RhCuZn4 [No. 12] was studied in BEEF-vdW, where its mean atomic volume equals 14 A^3/atom.
Mg4PdCu2 [No. 166] was studied in BEEF-vdW, where its mean atomic volume equals 18 A^3/atom.
CoNi7Si2Ge2 [Pm] (+2% biaxial strain in the (010) plane) was studied in PET-OMat-S (machine-learned potential), where its mean atomic volume equals 12 A^3/atom.
Cu2SiSe3 [No. 36] was studied in LDA, where its mean atomic volume equals 20 A^3/atom.
Within LDA, tetragonal TiRh (+1.5% [001] uniaxial strain) is found to have a mean atomic volume of 14 A^3/atom. When unstrained TiRh (P4/mmm) is measured, the volume is 14.60 Å³/atom (diffraction).
KYNb2O6 [No. 121] was studied in r2SCAN, where its mean atomic volume equals 13 A^3/atom.
GaN [R3m] was studied in MACE-MPA-0 (machine-learned potential), where its mean atomic volume equals 12 A^3/atom. When GaN (P63mc) is measured, the volume is 11.52 Å³/atom (diffraction).
Within vdW-DF-cx, SiHBr3 [P63] (at 4 GPa) is found to have a mean atomic volume of 23 A^3/atom.
Al6Se5S [P3m1] (+1.5% biaxial strain in the (0001) plane) was studied in r2SCAN+D3(BJ), where its mean atomic volume equals 25 A^3/atom.
molybdenum monocarbide [No. 194] was studied in HSE12s+SOC, where its mean atomic volume equals 10 A^3/atom.
Mg2Hg2BeZn3S8 [Pm] was studied in PET-OMAD-S (machine-learned potential), where its mean atomic volume equals 21 A^3/atom.
Within r2SCAN+rVV10, C7H5Br2NO2 [No. 2] (-3% [001] uniaxial strain) is found to have a mean atomic volume of 12 A^3/atom. Experiment gives unstrained C7H5Br2NO2 (P-1) a volume of 12.35 Å³/atom (293 K, diffraction).